NiPdGe$_{2}$ in P2$_{1}$/m (1 + 1 superlattice) was studied in vdW-DF-cx, where its DOS near E$_{F}$ (about ±0.4 eV) equals 0.320 states/eV per atom.
Within PBE+D3(BJ), a 2D sheet of Cr$_{2}$S$_{2}$Se (remark: doubtful: the cells may be in different spin or electronic states, so their differences needn't come from the stated change) is found to have a net spin moment of 1.20 μB/atom.
Within GGA-PBE, marcasite-type iron diselenide is found to have a volume per atom of 16.9 Å3/atom. Measurements on FeSe2 (Pnnm) find a volume of 16.52 Å³/atom (198 K, diffraction).
Within r²SCAN, NbMoSSe$_{3}$ in Pmm2 is found to have a DOS near E$_{F}$ (about ±0.4 eV) of 0.419 states/eV per atom.
A 2D sheet of carbon was studied in HSE (remark: doubtful), where its work function equals 4.30 eV.
CeCuSn in P63/mmc was studied in GGA-PBE, where its computed band gap equals 0.00 eV.
ferroelectric lithium niobate in R3c was studied in GGA-PBEsol, where its volume per atom equals 10.5 Å3/atom. As measured, LiNbO3 (R3c) has a volume of 10.62 Å³/atom (300 K, diffraction).
Within rev-vdW-DF2, a sheet of FeBr2 is found to have a length of lattice vector a of 3.670 Å, an average distance from each atom to its closest neighbor of 2.602 Å and a vertical distance between the top and bottom atoms of 3.021 Å.
Mo2S3Se in P3m1 was studied in PBE+D3(BJ), where its length of lattice vector a equals 3.179 Å, its length of lattice vector c equals 12.23 Å, its density equals 5.694 g/cm³, its average distance from each atom to its closest neighbor equals 2.421 Å and its mean Mo–neighbor distance (6 nearest neighbors) equals 2.432 Å.
Within PBE+D3(BJ), TiMoS4 in P-6m2 is found to have a volume per atom of 17.7 Å3/atom.
Within PBE+D3(BJ), Au$_{3}$CuSn$_{2}$Sb$_{2}$ in P2/m (1 + 1 superlattice) is found to have a formation energy of -0.09 eV/atom.
Within revTPSS, FeCoPtNi in Pmmm is found to have a net spin moment of 1.42 μB/atom. Experimentally, Fe0.25Co0.25Ni0.25Pt0.25 (alloy, Fm-3m) has a saturation moment per atom of 1.464 μB (magnetization isotherm at 50 K).
A 2D sheet of zirconium disulfide (two layers, parallel, S over a deeper S) was studied in DFT-LDA, where its electron affinity (EA) equals 5.85 eV.
Within r2SCAN+rVV10, ordered Sn$_{0.5}$Ge$_{0.5}$Se$_{0.5}$Te$_{0.25}$S$_{0.25}$ in Pm (1 + 1 superlattice) is found to have a volume per atom of 26.0 Å3/atom.
Within GGA-PBE, ordered YTa$_{0.5}$Nb$_{0.5}$O$_{4}$ in P$\bar{4}$m2 (1 + 1 superlattice) is found to have a m$_{h}$* (harmonic average over directions) of 2.830 m_0.
Within r²SCAN, Co$_{3}$Ir in P6$_{3}$/mmc (remark: doubtful: it includes the strain energy of another functional's geometry) is found to have a formation energy of -0.01 eV/atom.
Mn$_{6}$ZnHgCN in P4/mmm (2 + 2 superlattice) was studied in MACE-MPA-0 (machine-learned potential), where its volume per atom equals 12.1 Å3/atom.
A 2D sheet of tungsten disulfide (two layers, turned 180°, S over S) was studied in PBE+D3(BJ), where its ionization potential (IP) equals 5.47 eV.
4H-zinc selenide was studied in r²SCAN, where its effective mass of electrons equals 0.12 m_0. As measured, ZnSe (zincblende, F-43m) has an electron mass of 0.14 m_e (300 K).
Within GGA-PBEsol, ordered Ba$_{0.5}$Sr$_{0.5}$PtAs$_{0.5}$P$_{0.5}$ in P$\bar{3}$m1 (2 + 2 superlattice) is found to have a formation energy of -1.01 eV/atom.
A 2D sheet of molybdenum ditelluride (two layers, turned 180°, Te over Mo) was studied in HSE06@PBE, where its ionization potential (IP) equals 4.92 eV.
Within PBE+D3(BJ), a 2D sheet of platinum diselenide is found to have an electron affinity (EA) of 4.30 eV.
YAuGe in P6$_{3}$mc was studied in r2SCAN+rVV10 (remark: doubtful), where its DOS near E$_{F}$ (about ±0.4 eV) equals 0.164 states/eV per atom.
Within GGA-PBE, beta-strontium disilicide is found to have a DOS near E$_{F}$ (about ±0.4 eV) of 0.305 states/eV per atom.